Computed values

With AM05, we obtain for sodium indium oxide (NaInO₂) (R3̄m, No. 166) a volume of 12.6 Å³/atom.
With DFT-PBEsol, we obtain for cubic ZrN (at 2.5 GPa) a volume of 11.7 Å³/atom. As measured, ZrN (Fm-3m) at ambient pressure has a volume of 11.99 Å³/atom (diffraction).
With PET-MAD-S 1.6+D3(BJ) (machine-learned potential), we obtain for Cs₂GeCl₆ (Fm3̄m, No. 225) a volume of 29.4 Å³/atom. In the lab, Cs2GeCl6 (Fm-3m) shows a volume of 29.56 Å³/atom (diffraction).
Calculations on calcium tungsten oxide (CaWO₄) (I4₁/a, No. 88) with DFT-PBE yield a volume of 13.5 Å³/atom. Experimentally, it has a volume of 13.03 Å³/atom (diffraction).